Computed values

At the PBE level, Pd3Au3Sn2 (space group R3m) (at the lattice parameters of Pd3Cu3Sn2) shows a mean distance to the nearest neighbour of 2.699 Å and a mean distance from the Au site to its first shell of neighbours of 2.819 Å.
At the PBEsol level, Pb2ZrNbO6 (space group P4/mmm) (+1.2% uniaxial strain along [100]) shows a volume of 13.7 Å³ per atom.
According to PBE+U, Cs2CoSiO4 (space group Cmc2_1) has a magnetic moment of 0.00 μB per atom.
According to PBE, a sheet of NbSe2 (-2.4% biaxial strain in its plane) has a work function of 5.47 eV.
At the PET-MAD-S 1.6 (machine-learned potential) level, Ti2MoN3 (space group P-3m1) shows a volume of 9.6 Å³ per atom.
At the PBE level, B2 ruthenium aluminide (space group Pm-3m) (at the lattice parameters of RuGa) shows a mean distance to the nearest neighbour of 2.623 Å and a mean distance from the Al site to its 8 nearest neighbours of 2.623 Å.
At the PBEsol level, Li2LuBiS4 (space group C2/m) shows a lattice constant a of 12.43 Å, a lattice constant b of 3.845 Å, a lattice constant c of 6.740 Å, a density of 5.511 g/cm³, a mean distance to the nearest neighbour of 2.672 Å and a β of the conventional cell of 100.2 °.
According to PET-OMat-S (machine-learned potential), Mg3Cd3Sb4 (space group P-42m) has a formation energy of -0.05 eV per atom.
According to PET-MAD-S 1.6 (machine-learned potential), ZrHfGe2 (space group Pmmn) has a volume of 18.7 Å³ per atom.
According to MACE-MPA-0 (machine-learned potential), AgNi3In2 (space group P-6m2) has a volume of 17.2 Å³ per atom.
At the PBE level, 6H-SiC (space group P63mc) (-0.8% biaxial strain in the (0001) plane) shows an electron effective mass of 0.50 electron masses. As measured, unstrained SiC (6H, P63mc) has an electron mass of 0.69 m_e.
According to PBE0@PBE, Ba2CaMoO6 (space group Fm-3m) (external pressure of 3 GPa) has a theoretical smallest direct gap of 4.774 eV.
At the r²SCAN level, Ga2ScAlO6 (space group P1) (+1.5% biaxial strain in the (100) plane, other dimensions held) shows an electron effective mass of 0.36 electron masses.
At the PBEsol level, Sr2SeSO2 (space group Cc) (+2% biaxial strain in the (001) plane) shows an electron effective mass of 0.77 electron masses.
At the PET-MAD-S 1.6 (machine-learned potential) level, Zn4Sb2S (space group P4/mmm) shows a volume of 22.6 Å³ per atom.
At the PET-MAD-S 1.6 (machine-learned potential) level, InGaP2 (space group R-3m) shows a volume of 18.7 Å³ per atom.
At the r2SCAN+D3(BJ) level, HfSnTe3S (space group Pm) (strained +4.5% in shear between [010] and [100]) shows a mean distance to the nearest neighbour of 2.716 Å, a shortest distance from Sn to its first shell of neighbours of 2.812 Å and a longest distance from Sn to its first shell of neighbours of 3.321 Å.
At the RPBE level, SrTiO3 (space group P63/mmc) shows an electron effective mass of 0.65 electron masses. In experiments on SrTiO3 (Pm-3m), the electron mass is 1.8 mₑ (roughly, a density-of-states mass, at light doping, below 9 K, from the electronic specific heat, on Nb-doped single crystals).
According to r²SCAN, HfZr2GeO8 (space group Amm2) has a theoretical smallest direct gap of 3.304 eV.
According to rev-vdW-DF2, Pd2Se3S (space group P2_1) ([010] axis strained uniaxially by +1%) has an energy relative to the unstrained cell of 0.892 meV/atom and a uniaxial stress, positive in tension of 1.364 GPa.
At the r2SCAN+rVV10 level, SrAl2HfO6 (space group P4/mmm) shows a lowest optical phonon at the zone centre (negative if imaginary) of -211.9 cm⁻¹.
According to PBE, Li3GeC2 (space group Imm2) (at the lattice parameters of Li3SiC2) has a mean distance to the nearest neighbour of 1.887 Å and a mean distance from the Ge site to its first shell of neighbours of 1.781 Å.
At the BLYP level, KPtS6I (space group P312) (remark: doubtful: the gap is so narrow that the bands may be crossed or inverted) shows a theoretical smallest direct gap of 0.144 eV.
At the PBEsol level, Ba2CaWS6 (space group I4/m) shows a theoretical band gap of 0.28 eV.
According to PET-MAD-S 1.6 (machine-learned potential), Tl3AsSe3 (space group R3m) (remark: without LO-TO splitting) has a highest zone-center phonon of 236 cm⁻¹.
According to PBE, FeCr3C4 (space group Pmmm) has a magnetic moment of 0.67 μB per atom.
According to LDA, SiS2 (space group P63/mmc) has a formation energy of -0.28 eV per atom. Measurements on SiS2 (Ibam) find a formation enthalpy of -250.6 kJ/mol (298 K).
According to SevenNet-0 (machine-learned potential), Sc2InGaN4 (space group Cmmm) has a shear modulus (Hill average) of 101.1 GPa and a Young's modulus (Hill average) of 260.3 GPa.
At the PBE level, a sheet of Hf2TaSe6 (+1.6% biaxial strain in its plane) shows a mean distance to the nearest neighbour of 2.654 Å, a height between the outermost atoms of 3.190 Å, a shortest distance from Se to its first shell of neighbours of 2.626 Å and a longest distance from Se to its first shell of neighbours of 2.703 Å.
According to PBEsol, LaYNb2O8 (space group C2) has a theoretical band gap of 3.71 eV.
At the PBEsol level, EuIn2Si2 (space group P4mm) ([001] axis strained uniaxially by -2.4%) (remark: doubtful: the k-mesh, or the interpolation on it, may be too coarse) shows a density of states within about 0.2 eV of the Fermi level of 0.491 states/eV per atom and a spin polarisation near the Fermi level of 55.28 %.
At the LDA level, Ge2SSe (space group Pmn21) (-1.2% biaxial strain in the (010) plane) (remark: doubtful: the gap is so narrow that the bands may be inverted) shows an electron effective mass of 0.20 electron masses.